DFT results

## tetragonal ordered CdSe0.8Te0.2 (space group I-4m2)
DFT-PBE results
volume: 31.0 Å^3/atom

## monoclinic ordered Ge0.25Si0.75O2 (space group C2)
rev-vdW-DF2 results
volume: 13.4 Å^3/atom

## hcp Cd, pressurized to 4 GPa
DFT-PBEsol results
volume: 19.7 Å^3/atom
experiment: Cd (P63/mmc) at ambient pressure: volume 21.59 Å³/atom (diffraction)

## cubic MnV2Si (space group Fm-3m)
DFT-PBEsol results
volume: 12.0 Å^3/atom

## monoclinic ordered Ga0.75Al0.25P0.75As0.25 (space group Cm), uniaxial [010] strain of -3%
MACE-MPA-0 (machine-learned potential) results
volume: 21.2 Å^3/atom

## In2GaPAs2 (space group P-4m2)
DFT-PBEsol results
volume: 25.3 Å^3/atom

## orthorhombic PbCsI2Br (space group Pmmm), Pmmm prior to relaxation
PET-OMAD-S (machine-learned potential) results
volume: 43.7 Å^3/atom
experiment: PbCsI2Br (P21/m): volume 48.16 Å³/atom (295 K, diffraction)

## monoclinic Ge2Sb2S5 (space group Cm), (001)-plane biaxial strain: -2%
DFT-r2SCAN results
volume: 23.3 Å^3/atom